First-principles data

crystal & space group & system & functional & remark & result & lab value \\
\hline
RbKCd2Cl4Br2 & I4/mmm & - & AM05 & - & transverse acoustic velocity v_T in polycrystalline form 1.872 km/s; Θ_D (elastic) 200.9 K & - \\
beta-Ga2O3 & C2/m & +1.5% biaxial strain in the (010) plane & PBEsol & - & mean atomic volume 10.8 Å^3/atom & unstrained Ga2O3 (C2/m): volume = 10.44 Å³/atom (273 K, diffraction) \\
TiS2 & P63mc & +2.4% biaxial strain in the (0001) plane, other dimensions held & r2SCAN+D3(BJ) & - & E_strained − E_unstrained 12.32 meV per atom; avg. in-plane stress (+ = tension) 4.046 GPa & - \\
MgO & Fm-3m & +4.5% shear strain between [001] and [110] & AM05 & - & theoretical direct band gap 4.509 eV & unstrained MgO (rock salt, Fm-3m): band gap = 7.83 eV \\
Ag5Sn & R32 & (10-10) in-plane biaxial strain of +3.6% & PET-OMAD-S (machine-learned potential) & - & lowest optical phonon frequency at Γ (imaginary shown as negative) 62.47 cm^-1 & - \\
Rb2CuAuC4 & Pmmm & at 1.5 GPa & HSE06 & - & theoretical direct band gap 2.887 eV & - \\
TlSiS3 & P-31m & +1.5% biaxial strain in the (0001) plane, other dimensions held & rVV10 & - & E_strained − E_unstrained 3.539 meV per atom; avg. in-plane stress (+ = tension) 1.564 GPa & - \\
β-WB & Cmcm & +1% uniaxial strain along [001] & PET-MAD-S 1.6 (machine-learned potential) & - & lowest optical phonon frequency at Γ (imaginary shown as negative) 143.6 cm^-1 & - \\
Zr4SiSn & I422 & - & SCAN & doubtful: it includes the strain energy of another functional's geometry & ΔH_f -0.66 eV/atom & - \\
Ba2AuInO4 & P4/mmm & - & MACE-MPA-0 (machine-learned potential) & - & mean atomic volume 19.1 Å^3/atom & - \\
Ta2Nb4C3N3 & P3m1 & - & r2SCAN & - & a-axis lattice constant 3.028 Å; c lattice constant 16.46 Å; ρ 10.31 g/cm³; average nearest-neighbour interatomic distance 2.200 Å & - \\
Ca3MgCu2 & P4/mmm & - & HSE06 & - & electronic density of states near the Fermi level (within about 0.2 eV) 0.680 states/eV per atom & - \\
Al4PAs3 & Amm2 & at 2 GPa & PBEsol & - & theoretical direct band gap 1.242 eV & - \\
tungsten(VI) oxide (WO3) & P4/nmm & - & PBEsol & - & lowest optical phonon frequency at Γ (imaginary shown as negative) -170.4 cm^-1 & - \\
HfSnPt2Se8 & P2/m & uniaxial ε_[100] = +2.4%, ε_⊥ = 0 & rVV10 & - & lowest optical phonon frequency at Γ (imaginary shown as negative) -54.77 cm^-1 & - \\
MnAl2Pd9 & P-3m1 & - & MACE-MPA-0 (machine-learned potential) & doubtful: the cell and its end members may not have kept one structure & mixing energy relative to MnPd3 and AlPd3 in the Pm-3m structure -9.239 meV per atom & - \\
27R-SiC & R3m & +3% uniaxial strain along [1-100], other dimensions held & r2SCAN0 & - & theoretical bandgap 3.72 eV & unstrained SiC (4H, P63mc): band gap = 3.25 eV (indirect) \\
Mn2CoSn & F-43m & - & optB88-vdW & doubtful: the run may have ended in a false, metastable or unconverged electronic or spin state & magnetization M 1.87 μ_B/atom & saturation moment per atom = 0.745 μB (polycrystal, 5 K, SQUID) \\
PdO2F & C2221 & - & PBEsol+DMFT & - & largest screened d-shell local moment in the paramagnetic phase 0.701 μB; largest instantaneous d-shell moment m_inst 1.276 μB & - \\
AlSiCN & P3m1 & (11-20) in-plane biaxial strain of -1.5% & HSE12s & - & theoretical bandgap 4.47 eV & - \\
NaCaCO3F & P-6m2 & - & r2SCAN & - & conduction-band effective mass 0.65 m_e & - \\
In3AlAs4 & Pmm2 & - & PBEsol & - & mean atomic volume 26.7 Å^3/atom & - \\
Li2MgSnSe4 & I-4 & - & HSE06 & without LO-TO splitting & highest optical phonon frequency at Γ 335 cm^-1 & - \\
ScAl2GaN4 & Pmm2 & lattice fixed to that of YAl2GaN4 & r2SCANh & - & theoretical direct band gap 3.742 eV & - \\
Mn2FeGa & F-43m & (001) in-plane biaxial strain of -1% & PET-OMat-S (machine-learned potential) & - & lowest optical phonon frequency at Γ (imaginary shown as negative) 193.7 cm^-1 & - \\
LaB2C2 & I4/mcm & - & HSE06 & - & theoretical bandgap 0.00 eV & - \\
RaGa2H6 & R3m & - & PET-MAD-S 1.6 (machine-learned potential) & - & B_0 16 GPa & - \\
lutetium pyrogermanate (Lu2Ge2O7) & C2/m & - & r2SCAN & doubtful & hole effective mass (harmonic mean over directions) 2.744 m_e & - \\
CsK2Br3 & P-3m1 & - & SevenNet-l3i5 (machine-learned potential) & - & ΔH_f -1.86 eV/atom & - \\
1T-HfS2 & P-3m1 & - & HSE06+D3(BJ) & - & mean atomic volume 20.9 Å^3/atom & - \\
Sc2MoSi5 & I4mm & - & r2SCAN+rVV10 & - & ΔH_f -0.25 eV/atom & - \\
K2CaTe2 & Ibam & - & r2SCAN & - & conduction-band effective mass 0.32 m_e & - \\